Ti3Mg2C2O3 [R-3m] / PBEsol / total magnetic moment per atom 0.00 Bohr magnetons per atom
HfBr2Cl2 [P2/c] / r²SCAN+rVV10 / density ρ 4.57 g/cc / decomposition energy ΔE_d (compound minus competing phases) 0 meV per atom / cohesive energy 4.32 eV atom⁻¹
Li2Sn4Sb3 [R-3m] / PBEsol / volume per atom 25.0 Å^3/atom
Bi2OS2 [P4/nmm] / HSE06 / calculated minimum direct band gap 1.31 eV; vs experiment: band gap = 0.99 eV (tetragonal layered, CeOBiS2 type, powder, diffuse reflectance)
ordered Mg0.5Cd0.5SnO3 [R3] / HSE06 / calculated energy band gap 3.22 eV
ZrMo2C [I4/mmm] / r2SCAN / density ρ 8.28 g/cc / decomposition energy ΔE_d (compound minus competing phases) 13 meV per atom / cohesive energy 6.63 eV atom⁻¹ / total DOS at the Fermi energy 0.25 per eV per atom
(221)-oriented Nb6GeSb surface [Pm-3] / r2SCAN / electron work function 3.79 eV
Bi2Pb5S8 [P-3m1] / r²SCAN+rVV10 / calculated energy band gap 0.73 eV
Cd21Ba4Te5 [P321] / r²SCAN+rVV10 / density ρ 6.94 g/cc / decomposition energy ΔE_d (compound minus competing phases) 49 meV per atom / cohesive energy 2.20 eV atom⁻¹ / total DOS at the Fermi energy 0.18 per eV per atom
sodium gallate (NaGaO2) [R-3m] / r2SCAN / volume per atom 10.3 Å^3/atom; vs experiment: NaGaO2 (Pna21): volume = 13.12 Å³/atom (diffraction)
MgAg2F4 [I4/mmm] / DD-r²SCANH with spin-orbit coupling / calculated energy band gap 5.55 eV
InBiSe3 [R3m] / r²SCAN+rVV10 / heat of formation -0.52 eV atom⁻¹
L11 CuPt / r²SCAN+rVV10 / volume per atom 13.4 Å^3/atom
ordered SrHf0.5Zr0.5O3 [P2_1/c] / HSE06 / ε_∞ 3.94 / lowest zone-center optical phonon frequency 91 cm^-1 / maximum zone-center phonon frequency with LO-TO splitting 808 cm^-1 / average frequency of the IR-active modes 162 cm^-1
cesium germanium iodide (CsGeI3) [R3m] / r²SCAN+rVV10 / volume per atom 42.0 Å^3/atom; vs experiment: volume = 42.79 Å³/atom (293 K, diffraction)
ordered Mg0.5Hg0.5O [P6_3/mmc], temperature: 300, bands: hse06, carriers: holes, doping: 19 / strained cells' stresses (r²SCAN) / longitudinal elastic stiffness given to AMSET 147 GPa
Al3YO6 [C2/m], temperature: 600 / Boltzmann equation in PET-MAD (on a structure that the potential relaxed and DFT didn't) / MLIP-BTE ⟨κ_lat⟩ at 600 K 6.20 W m-1 K-1 / κ_L along the highest-κ_L direction (BTE, MLIP, 600 K) 7.10 W m-1 K-1 / lattice contribution to the thermal conductivity at 600 K, minimized over direction (Boltzmann equation, ML interatomic potential) 4.80 W m-1 K-1 / max-to-min anisotropy ratio of the phonon thermal conductivity at 600 K from BTE calculations with a machine-learned force field 1.47 / isotopically pure mean κ_L at 600 K (MLIP, BTE) 6.20 W m-1 K-1 / mean ratio of phonon linewidth to phonon frequency at 600 K from the Boltzmann equation with MLIP force constants 3.4 %
YCa2S3 [P-3m1] / r2SCAN / width of the transparency window above the lowest plasmon 1.90 eV / photon-energy span of the hyperbolic band 0.59 eV / CIELAB chroma C*_ab 35 / lightness L* 30 / colour coordinate a* 34 / b* -8
gallium oxyhydroxide (GaO(OH)) [R3m] / r²SCAN+rVV10 / calculated minimum direct band gap 4.57 eV; vs experiment: GaO(OH) (α, orthorhombic, Pnma): optical gap = 5.27 eV (direct allowed, sol-gel film on quartz annealed at 300 C, UV-VIS absorption)
vanadyl hydroxide (VO(OH)2) [Amm2] / r²SCAN+D4 / heat of formation -1.86 eV atom⁻¹
delafossite CuAlO2 [R-3m] / HSE06 / calculated minimum direct band gap 4.00 eV / density ρ 5.11 g/cc / decomposition energy ΔE_d (compound minus competing phases) -35 meV per atom; vs experiment: density = 5.104 g/cm³ (rhombohedral, X-ray)
GaFe7N8 [F-43m] / r2SCAN / volume per atom 11.1 Å^3/atom
Al2IrLi3 [P4/mmm] / r2SCAN / volume per atom 16.1 Å^3/atom
Ba4HgZnAs4 [I222] / r²SCAN+rVV10 / total magnetic moment per atom 0.00 Bohr magnetons per atom
SnPtIr5Ti [P4/mmm] / r2SCAN / total magnetic moment per atom 0.00 Bohr magnetons per atom
Lu2SrS4 [Pnma] / the static χ⁽²⁾, static, by perturbation theory / max. static d_eff (all polarizations parallel) 0.00 pm/V / static powder d_eff 0.00 pm/V
SnIn3Tl2Ba5 [P-6m2] / r2SCAN / volume per atom 36.4 Å^3/atom
Li2GeI4 [Fmm2] / at 0 K, r²SCAN / max. clamped EO coefficient r_ij 51.69 pm/V / highest clamped EO figure of merit n³r 793.7 pm/V / clamped (n³r/ε)_max with ε along the field 36.30 pm/V
BC8 silicon / r2SCAN / volume per atom 18.3 Å^3/atom; vs experiment: volume = 18.26 Å³/atom (diffraction)
HgTlLiTe2 [I-4m2] / HSE06 / calculated energy band gap 1.20 eV
CdLi2GeTe4 [I-42m] / r²SCAN+rVV10 / heat of formation -0.58 eV atom⁻¹
samarium pyrogermanate (Sm2Ge2O7) [P2_1/c] / r2SCAN / volume per atom 12.8 Å^3/atom